Computed values

Q: What does DFT (PBEsol) give for a neutral Ga-on-As antisite (next to 1 Al and 3 In) in In2GaAlAs4 [R3m] (32-atom cell)?
A: The calculated gap between filled and empty levels is 0.000 eV.

Q: What does DFT-LDA give for a neutral Te vacancy (site 2 of 5) in Mo4S3Te5 [Cm] (24-atom cell, from the pure elements) (remark: doubtful: it includes the strain energy of another functional's geometry)?
A: The formation energy is 2.97 eV.

Experimentally, AlCu (C2/m) has a volume of 14.03 Å³/atom (diffraction).
Task: estimate the EAM (force field) result for AlCu [R-3m].
Answer: volume 13.0 Å³ per atom

Q: What does DFT-LDA give for a sheet of Bi3Se4 [R-3m] (2 layers)?
A: The density of states within about 0.2 eV of the Fermi level is 0.360 states/eV per atom.

Q: What does rev-vdW-DF2 give for a Hg substitutional on Sb (Hg_Sb) in Ge2SbGaTe5 [P3m1] (1 out of 4)?
A: The lattice constant a is 4.191 Å, the lattice constant c is 16.66 Å, the mean distance from the doped site to its 6 nearest neighbours is 3.098 Å and the change in volume per atom is -0.816 %.

In the lab, CdSe (hexagonal, P63mc) shows a formation enthalpy of -136 kJ/mol.
Task: estimate the PBE+D3(BJ) result for zinc-blende CdSe (remark: doubtful: it includes the strain energy of another functional's geometry).
Answer: formation energy -0.54 eV per atom

Task: estimate the DFT-LDA result for a 2D slab of SnBiSbTe4 [R3m] (layer number N = 1).
Answer: electron affinity 4.47 eV

Q: What does r2SCAN+rVV10 give for a neutral Nb-on-vanadium antisite (Nb_V) in Nb2VCN2 [I4/mmm] (30-atom supercell, elemental reference states) (remark: doubtful: it includes the strain energy of another functional's geometry)?
A: The formation energy is 0.16 eV.

Task: estimate the MACE-MPA-0 (machine-learned potential) result for the (11-20) surface of NiRu [R-3m] (5.2 Å slab).
Answer: surface energy 2.48 J/m²

Task: estimate the r2SCAN+rVV10 result for the (100) surface of GeSiN2O [P21] (4.8 Å film) (remark: doubtful: it includes the strain energy of another functional's geometry).
Answer: surface energy 1.89 J/m²

Task: estimate the DFT (PBE) result for the (11-20) surface of wurtzite LiCl (5.9 Å slab).
Answer: surface energy 0.21 J/m²

Task: estimate the DFT (PBEsol) result for a P substitutional on Se (P_Se) in a sheet of FeSe (5.56% P-doped) (remark: doubtful).
Answer: height between the outermost atoms 2.789 Å, mean distance from the doped site to its 4 nearest neighbours 2.172 Å and change in area per atom -0.242 %

Q: What does DFT (PBE) give for the (100) surface of costibite CoSbS (9.1 Å slab)?
A: The surface energy is 1.02 J/m².

In the lab, undoped AlAs (F-43m) shows a band gap of 2.2 eV (0 K).
Task: estimate the revPBE result for a Te substitutional on As (Te_As) in zinc-blende AlAs (1 out of 16).
Answer: calculated widest gap near the Fermi level 1.250 eV and calculated gap between filled and empty levels 0.000 eV

Measurements on HfO2 (P21/c) find a = 5.116, b = 5.172, c = 5.295 Å (on the paper's own axes) and a density of 10.108 g/cm³ (monoclinic, baddeleyite type, 298 K, X-ray density).
Q: What does DFT (PBEsol) give for monoclinic HfO2?
A: The lattice constant a is 5.075 Å, the lattice constant b is 5.154 Å, the lattice constant c is 5.249 Å, the density is 10.33 g/cm³, the mean distance to the nearest neighbour is 2.062 Å and the β of the conventional cell is 99.57 °.

Q: What does DFT-LDA give for a neutral Mo interstitial (Mo_i) in WMoTe4 [P-6m2] (24-atom supercell)?
A: The calculated gap between filled and empty levels is 0.000 eV.

Q: What does DFT (PBE) give for the (111) surface of CaCl2 [Fm-3m] (7.6 Å slab)?
A: The surface energy is 0.15 J/m².

Q: What does PBE+D3(BJ) give for NbWSe3Te [P3m1] (remark: doubtful: the average over energy may be far from the value at the Fermi level itself, and can even change the other way)?
A: The density of states within about 0.4 eV of the Fermi level is 0.485 states/eV per atom.

Task: estimate the DFT-LDA result for the (010) surface of MgZn3O4 [Cm] (4.9 Å film) (remark: doubtful: it includes the strain energy of another functional's geometry).
Answer: surface energy 1.36 J/m²

Task: estimate the PET-OMat-S (machine-learned potential) result for neutral H at an interstitial site (H_i) in In2AlAsSb2 [P3m1] (24-atom supercell, +2% in-plane biaxial strain, (0001)-oriented in the ordered crystal's frame, pure-element reservoirs).
Answer: formation energy 0.84 eV

Task: estimate the DFT (PBE) result for the (11-20) surface of CdSnMoO6 [P312] (8.0 Å film).
Answer: mean distance to the nearest neighbour 1.927 Å, distance between the film's outermost nuclei 7.613 Å and shortest distance between two atoms 1.757 Å

Q: What does PW91 give for FeCoPd2 [Pmmm]?
A: The magnetic moment is 1.41 μB per atom.

Task: estimate the r2SCAN meta-GGA result for xenotime-type ScAsO4.
Answer: volume 11.5 Å³ per atom

Task: estimate the r2SCAN meta-GGA result for neutral O at an interstitial site (O_i) in KMgBi [P4/nmm] (24-atom supercell).
Answer: largest shift of a host atom 0.430 Å